Calculated properties

crystal & symmetry & experimental value & method & V/N [Å3/atom] \\
\hline
Ga1 P1 & - & volume = 20.24 Å³/atom (diffraction) & PBE+D3(BJ) & 20.5 \\
I1 Mg2 P1 & R-3m & - & BLYP+D3(BJ) & 22.9 \\